When TiMo₃S₅Te₃ [P3m1] is calculated with r2SCAN+D3(BJ), the atomic volume is 20.7 Å³/atom.
When intermetallic MgPd₃Ni₂ [P-3m1] is calculated with PBEsol, the N(E) within ~0.2 eV of E_F is 1.272 states/eV per atom, the spin polarisation of the electronic states near the Fermi level is -60.10 %, the elastic constant C11 is 274.0 GPa, the elastic constant C12 is 134.8 GPa, the elastic constant C13 is 89.28 GPa and the elastic constant C33 is 291.6 GPa.
When intermetallic Ni₉CuAg₂ [C2/m] is calculated with r²SCAN, the density is 9.500 g/cc, the mean NN distance is 2.461 angstrom, the length of lattice vector a is 4.428 angstrom, the unit cell dimension b is 7.668 angstrom, the lattice parameter c is 8.445 angstrom and the conventional unit-cell parameter β is 100.1 deg.
When Cs₂MgI₂Cl₂ [I4/mmm] is calculated with PET-OMAD-S (machine-learned potential), the bulk modulus B_0 is 15 GPa.
When NbVTa2 [Fm-3m] is calculated with MACE-MPA-0 (machine-learned potential) (remark: without LO-TO splitting), the highest optical phonon frequency at Γ is 179 1/cm.
When Zr₂PdSi₂ (zirconium palladium silicide) [Immm] is calculated with mBEEF, the ΔE_f is -0.97 eV atom⁻¹.
We ran PET-MAD-S 1.6+D3(BJ) (machine-learned potential) on ordered ZnS₀.₂₅Se₀.₇₅ [P-43m] and found that its atomic volume is 21.5 Å³/atom.
When LiSr₂BiO (lithium strontium bismuth oxide) [P4/mmm] is calculated with HSE06, the ΔE_f is -1.63 eV atom⁻¹.
We ran r²SCAN on CaLaCu [Cmcm] (on the lattice of CaLaNi) and found that its N(E) within ~0.2 eV of E_F is 0.945 states/eV per atom.
When ordered Ca₀.₈Sr₀.₂O [I4/m] is calculated with r²SCAN (remark: doubtful), the hole eff. mass (directional harmonic avg.) is 0.901 mₑ.
We ran rSCAN on intermetallic Ag₅PdSn₂ [I4/mmm] and found that its N(E) within ~0.4 eV of E_F is 0.335 states/eV per atom.
We ran r²SCAN on MgZnO2 [P-4m2] and found that its length of lattice vector a is 3.239 angstrom, its lattice parameter c is 4.503 angstrom, its density is 4.277 g/cc, its mean NN distance is 1.967 angstrom, its minimum first-shell distance around Zn is 1.983 angstrom and its longest Zn–X distance (X = first-shell neighbor) is 1.983 angstrom.
When VP₄ (vanadium phosphide) [C2/c] ((100) biaxial strain, ε = -2.4%) is calculated with LDA (VWN), the N(E) within ~0.2 eV of E_F is 0.446 states/eV per atom.
When Mg₂SiO₄ [P-3m1] is calculated with HSE06+BSE, the ground-state direct-exciton binding energy is 0.750 eV and the refractive index at 589 nm including excitonic effects is 1.718. When Mg2SiO4 (orthorhombic, Pnma) is measured, the refractive index is 1.65 (at 589 nm).
When H₂HgNCl [Pmma] (-0.5% [010] uniaxial strain) is calculated with rVV10 (remark: without LO-TO splitting), the highest optical phonon frequency at Γ is 3238 1/cm.
We ran r2SCAN+D3(BJ) on Mg₂CdZnO₄ (magnesium cadmium zinc oxide) [R3m] and found that its hole eff. mass (directional harmonic avg.) is 1.170 mₑ.
We ran PET-OMAD-S (machine-learned potential) on intermetallic La₂AgCd₃ [P-6m2] and found that its arithmetic mean of the Voigt and Reuss shear moduli is 24.92 GPa, its E_VRH is 64.87 GPa, its Poisson's ratio ν_H in the Hill approximation is 0.301, its longitudinal sound velocity v_l (polycrystalline) is 3.283 km s⁻¹, its shear sound speed (polycrystalline) is 1.750 km s⁻¹ and its θ_D^el is 200.2 K.
When BaSr₃SbBr₅ [Imm2] ((010) biaxial strain, ε = -0.8%) is calculated with PBEsol, the E(ε) − E(0) is 0.767 meV/atom and the ⟨σ_∥⟩ (tension positive) is -0.429 GPa.
We ran HSE06 on ordered Cd₀.₂Zn₀.₈S [R3m] (+5.4% [0001]/[11-20] shear strain) and found that its theoretical band gap is 2.67 eV. In the lab, Cd0.2Zn0.8S (alloy, F-43m) shows a band gap of 3.25 eV (film, 190 nm, optical absorption).
When intermetallic NbRu [Cmcm] is calculated with HISS+SOC, the N(E) within ~0.2 eV of E_F is 0.511 states/eV per atom and the mean Fermi velocity ⟨v_F⟩ is 4.976 10⁵ m/s.
We ran HSE06 on Rb₂YScSe₄ (rubidium yttrium scandium selenide) [P2/m] (uniaxial [001] strain of +2.4%, laterally clamped) and found that its theoretical smallest direct gap is 2.543 eV.
We ran r²SCAN on Cu₄Zr₂Se₅S [Cm] and found that its highest zone-center phonon frequency of the computed cell is 291.8 1/cm and its formation energy referenced to the C2/m phases of Cu₂ZrS₃ and Cu₂ZrSe₃ is 8.874 meV/atom.
We ran HSE06 on BaIrSiO₆ [P312] and found that its atomic volume is 13.7 Å³/atom.
We ran LDA on Zn₂PS₄ [I-42m] and found that its N(E) within ~0.2 eV of E_F is 0.481 states/eV per atom.